Computed values

Formula, Symmetry, System, Functional, Calculated electronic band gap [eV], observed
Ti6O12BN, P-6, -, r2SCAN meta-GGA, 2.03, -
half-Heusler CoTiAs, F-43m, -, HSE06 hybrid DFT, 1.75, -
mariinskite (Cr2BeO4), -, -, r2SCAN+U, 3.04, -
BeAlAsPo, R3m, -, HSE06 hybrid DFT, 1.89, -
CaMg2N2 (calcium magnesium nitride), P-3m1, start: r²SCAN, GW (G0W0 from r2SCAN), 3.79, "band gap 3.25 eV (powder, optical reflectance)"
Li2Ta2TeSe3, P3m1, -, r2SCAN meta-GGA, 0.76, -
Ag2TiO3 (silver titanium oxide), P63/mcm, -, r2SCAN+U, 1.33, -
BeH2 (beryllium hydride), Ibam, -, HSE06+D3, 5.42, -
Ag3AsSe4, I-42m, -, HSE06 hybrid DFT, 0.62, -
Ca2ZnSb2, Pm, -, r2SCAN+rVV10, 0.00, -
SrSc2Se4, P2/m, -, HSE06 hybrid DFT, 1.60, -
Li2Ge2O5, Imm2, -, HSE06 hybrid DFT, 4.60, -
CoCrWO6 (cobalt chromium tungsten oxide), P312, -, r2SCAN meta-GGA, 0.53, -
NaGaAlSnAs3, R3m, -, r2SCAN meta-GGA, 1.19, -
LaSc4S6 (lanthanum scandium sulfide), C2, -, r2SCAN+rVV10, 0.00, -
CaYC (calcium yttrium carbide), R3m, -, rev-vdW-DF2, 0.00, -
Cs2WO2F4, C2/c, -, HSE06 hybrid DFT, 5.79, -
Ga2TeSe, R3m, -, DD-RSH-CAM with spin-orbit coupling, 1.42, "GaTe0.5Se0.5 (alloy, monoclinic, C2/m): band gap 1.8 eV (nanostructure, photoluminescence)"
wurtzite AlN, -, -, r2SCAN meta-GGA, 4.88, "band gap 6.1 eV (wurtzite, 0 K)"
InGaSe3 (indium gallium selenide), Cm, -, HSE06 hybrid DFT, 1.30, -
CsSbH, C2/m, -, HSE06 hybrid DFT, 1.23, -
Cu3TaTe4, I-4c2, -, HSE06 hybrid DFT, 1.23, -
BeWN2 (beryllium tungsten nitride), R3m, -, HSE06 hybrid DFT, 1.88, -
ZnAl2SnP4 (zinc aluminum tin phosphide), I-4, -, HSE06 hybrid DFT, 2.05, -
Cu2Te, Fm-3m, -, r2SCAN+rVV10, 0.29, Cu2Te (phase not stated): optical gap 1.08 eV
Sc4PdLi2Si8O24, P-1, -, HSE06 hybrid DFT, 3.51, -
TiNb2O7 (titanium niobium oxide), P1, -, HSE06 hybrid DFT, 3.70, -
Sb2S3, R-3m, -, r2SCAN+rVV10, 0.54, Sb2S3 (Pnma): band gap 1.62 eV
Sc6TeO12, R-3, -, r2SCAN meta-GGA, 4.35, -
Sn2Ti5Cu7Na14O28, P2/m, -, r2SCAN+U, 1.63, -
Na4CaBi2 intermetallic, R-3m, -, HSE06+D3, 0.59, -
Nb12Sn3Sb, Fm-3, -, r2SCAN meta-GGA, 0.00, -